Computed values

Cu2NiSr in R-3m, no. 166 by SCAN => mean atomic volume 18.8 Å³ per atom
Bi2Mn2Ba in I4/mmm, no. 139 by optB88-vdW => highest spin moment of any atom 3.720 μB [experimental value: ordered moment 3.83 μB (ThCr2Si2-type, single crystal, for Mn, 4 K, single-crystal neutron diffraction)]
BaCaMgTe3 in Cmcm, -3% biaxial strain in the (100) plane by DFT (PBEsol) => wavenumber of the lowest-lying optical phonon at the Brillouin zone centre (negative if imaginary) 27.47 cm^-1
BiTeF in R-3m, no. 166 by DFT (r2SCAN) => average electron effective mass 0.16 m_e